Task: estimate the LDA result for Bi3SbS6 (#160).
Answer: atomic volume 24 A^3/atom

Q: What does GFN1-xTB (tight binding) give for ZrSi2N4 (Pm)?
A: The atomic volume is 13 A^3/atom.

Task: estimate the PBEsol result for silver chloride (#186).
Answer: atomic volume 25 A^3/atom
In experiments on AgCl (Fm-3m), the volume is 21.33 Å³/atom (diffraction).

Task: estimate the SevenNet-l3i5 (machine-learned potential) result for CoNiO2 (#10) (+2.4% biaxial strain in the (001) plane) (remark: doubtful: it relaxed to a cell whose proportions differ from the given one's by over 8%).
Answer: atomic volume 10 A^3/atom